First-principles data

formula & symmetry & functional & result & expt. \\
\hline
rhombohedral Pt₂Sn₅ & No. 166 & r2SCAN, from the Fermi surface & average plasma frequency ωp 4.98 eV & - \\
dolomite-type MnSn(BO₃)₂ & - & r2SCAN+U & atomic volume 10.1 A^3/atom & volume = 10.15 Å³/atom (diffraction) \\
monoclinic ZrNF & No. 14 & r2SCAN meta-GGA & mass density 5.43 g/cc; formation energy ΔEcp relative to the most competing phases -100 meV atom⁻¹; cohesive energy Ec 6.62 eV/atom & - \\
Pb4CuSe4Cl & P3m1 & HSEsol & atomic volume 26.8 A^3/atom & - \\